| Formula | Space group | System | lab value | Functional | Volume per atom [Å3/atom] |
|---|---|---|---|---|---|
| awaruite (Ni₃Fe) | - | - | volume = 11.14 Å³/atom (diffraction) | r2SCAN meta-GGA | 11 |
| ordered Sn₀.₂Si₀.₈ | Cm, #8 | ε_biax = -0.5% in the (010) plane | - | WC | 23 |